Compound; Symmetry; Functional; Volume per atom [Å³ per atom]; expt.
cubic RuZrBa2O6; Fm-3m; MACE-MPA-0 (machine-learned potential); 14; -
Ge4Sn; Imm2; GFN1-xTB (tight binding); 26; -
rhombohedral Mg2TeSe; R-3m; DFT (PBEsol); 23; -
tetragonal TiTaN2; P4/mmm; DFT-LDA; 10; -
cubic MoO3; -; r2SCAN meta-GGA; 14; MoO3 (Pnma): volume = 12.69 Å³/atom (diffraction)
tetragonal SnMgP2; I-42d; SevenNet-0+D3(BJ) (machine-learned potential); 25; -
monoclinic Al9Ir2; P21/c; PET-OMat-S (machine-learned potential); 16; volume = 16.23 Å³/atom (diffraction)
monoclinic TaSi4C5; Cm; GFN1-xTB (tight binding); 12; -
Li2NbBiO6; R-3; DFT (PBEsol); 11; -
orthorhombic SnCu2Ag; Cmcm; DFT (PBEsol); 15; -
L12 Ti3Au; -; DFT (PBEsol); 16; volume = 17.83 Å³/atom (diffraction)
tetragonal ZrHfSr2O6; I4/m; MACE-MPA-0+D3(BJ) (machine-learned potential); 14; -
monoclinic Ga2AlInP4; Cm; GFN1-xTB (tight binding); 23; -
cubic Ga3BP4; P-43m; DFT (PBE); 18; -
PtPd2NiSi3Ge; Pm; PET-OMat-S (machine-learned potential); 15; -
tetragonal CdZnO2; P4/mmm; DFT (PBEsol); 11; -